Calculated properties

With PET-OMat-S (machine-learned potential), we obtain for TaNbW2Co8 (P3m1) an average volume per atom of 12.3 A^3/atom.
Calculations on VAs (I41md) with DFT-r2SCAN yield an average volume per atom of 15.0 A^3/atom.
With DFT-HSE06, we obtain for Al3NiPt (P3m1) an average volume per atom of 14.8 A^3/atom.
Calculations on NbCo3Te4 (P-43m) with SG4 yield an average volume per atom of 21.3 A^3/atom.
With DFT-PBEsol, we obtain for Nb3Al (P4/mmm) an average volume per atom of 17.0 A^3/atom.
Measurements on KOH (P21/c) find a volume of 14.04 Å³/atom (diffraction). Calculations on KOH (R3m) with DFT-r2SCAN yield an average volume per atom of 14.7 A^3/atom.
With SevenNet-l3i5 (machine-learned potential), we obtain for Pd2AgCu2In (P-6m2) an average volume per atom of 15.6 A^3/atom.
With PET-OMAD-S+D3(BJ) (machine-learned potential), we obtain for BiAs7S12 (Pm) (biaxially strained by -0.8% in the (010) plane) an average volume per atom of 19.5 A^3/atom.
Calculations on Pt2Ni2CoRu3 (I4mm) with SevenNet-0 (machine-learned potential) yield an average volume per atom of 13.3 A^3/atom.
Experimentally, Sc3InN (Pm-3m) at ambient pressure has a volume of 17.60 Å³/atom (diffraction). Calculations on antiperovskite Sc3InN (Pm-3m) (at 6 GPa) with DFT (LDA) yield an average volume per atom of 16.1 A^3/atom.
Calculations on MnFe5Pt6 (Cmmm) with SevenNet-0 (machine-learned potential) (remark: not the ground state) yield an average volume per atom of 13.9 A^3/atom.
With rVV10, we obtain for CTe2 (P42/mnm) (at 1 GPa) an average volume per atom of 32.4 A^3/atom.
With PET-OMat-S (machine-learned potential), we obtain for ZrNbNi2Si4 (P4mm) an average volume per atom of 14.6 A^3/atom.
With DFT-PBEsol, we obtain for Mg2Zr2Mn (I4/mmm) (uniaxial strain ε = -1% along [110]) an average volume per atom of 19.9 A^3/atom.
With EAM (force field), we obtain for PdNi6 (C2/m) an average volume per atom of 11.5 A^3/atom.
Calculations on Al2Ga2BP5 (R3m) (R3m order with 43% unlike pairs) with PET-OMAD-S (machine-learned potential) yield an average volume per atom of 18.5 A^3/atom.